thulium monoantimonide (Fm-3m, No. 225) was studied in r2SCAN+rVV10, where its ΔE_f equals -1.32 eV atom⁻¹.
Within r2SCAN meta-GGA, the titanium beryllium silicide Ti3Be7Si2 (Cm, No. 8) is found to have a ΔE_f of -0.37 eV atom⁻¹.
MgSb2O4 (P42/mbc, No. 135) was studied in r2SCAN+rVV10, where its ΔE_f equals -1.95 eV atom⁻¹.
the Cs-Mg-Bi compound Cs4MgBi2 (R-3m, No. 166) was studied in r2SCAN meta-GGA, where its ΔE_f equals -0.51 eV atom⁻¹.
the copper selenide Cu3Se4 (P-3m1, No. 164) was studied in r2SCAN+rVV10, where its ΔE_f equals -0.07 eV atom⁻¹.
Within r2SCAN meta-GGA, Mn3SbTe2 (Cm) is found to have a ΔE_f of -0.31 eV atom⁻¹.
Cu2Te2Se (P-1, No. 2) was studied in r2SCAN meta-GGA, where its ΔE_f equals -0.01 eV atom⁻¹.
LiNb2S4 (P-3m1) was studied in r2SCAN meta-GGA, where its ΔE_f equals -1.39 eV atom⁻¹.
Within r2SCAN meta-GGA, the tin antimonide Sn5Sb6 (R-3m, No. 166) is found to have a ΔE_f of 0.02 eV atom⁻¹.
the strontium zirconium niobium oxide Sr2ZrNbO6 (C2/m, No. 12) was studied in r2SCAN meta-GGA, where its ΔE_f equals -3.31 eV atom⁻¹.
Within HSE06+D3, the potassium ruthenium oxide K2RuO2 (I4/mmm, No. 139) is found to have a ΔE_f of -0.96 eV atom⁻¹.
the cerium tantalum selenide CeTa3Se6 (P6322, No. 182) was studied in r2SCAN meta-GGA, where its ΔE_f equals -1.24 eV atom⁻¹.
Cs2HgCd2Te3S (C2, No. 5) (NM calculation) was studied in r2SCAN meta-GGA, where its ΔE_f equals -0.83 eV atom⁻¹.
Within r2SCAN meta-GGA, the scandium oxide Sc4O3 (Pm-3m, No. 221) is found to have a ΔE_f of -2.66 eV atom⁻¹.
the cesium chromium telluride Cs2CrTe2 (Ibam, No. 72) was studied in r2SCAN meta-GGA, where its ΔE_f equals -0.93 eV atom⁻¹.
Within r2SCAN meta-GGA, CaNbO2F (Ama2, No. 40) is found to have a ΔE_f of -3.23 eV atom⁻¹.
Within rev-vdW-DF2, TlBi(CO3)2 (P21, No. 4) is found to have a ΔE_f of -1.37 eV atom⁻¹.
W2GeSi3 (P4mm) was studied in r2SCAN meta-GGA, where its ΔE_f equals -0.18 eV atom⁻¹.
Within DFT (PBEsol), the Ti-V-Ag-Cd compound Ti2V7Ag3Cd4 (P4/mmm, No. 123) is found to have a ΔE_f of -0.03 eV atom⁻¹.
Within HSE06 hybrid DFT, calcium molybdenum oxide (I41/amd, No. 141) is found to have a ΔE_f of -2.53 eV atom⁻¹. In experiments on CaMoO4 (I41/a), the formation enthalpy is -1546 kJ/mol (298 K, Kubaschewski's thermochemical tables).
the Ni-Be compound Ni12Be7 (R-3, No. 148) was studied in r2SCAN meta-GGA, where its ΔE_f equals -0.19 eV atom⁻¹.
Within r2SCAN meta-GGA, the lithium nickel nitride Li4NiN2 (Pmm2, No. 25) is found to have a ΔE_f of -0.25 eV atom⁻¹.
Cr3Co2SiN (Fd-3m, No. 227) was studied in r2SCAN meta-GGA, where its ΔE_f equals -0.36 eV atom⁻¹.
Within r2SCAN meta-GGA, ReBr3 (R-3m) is found to have a ΔE_f of -0.48 eV atom⁻¹. Experiment gives ReBr3 (phase not stated) a formation enthalpy of -167 kJ/mol (298 K).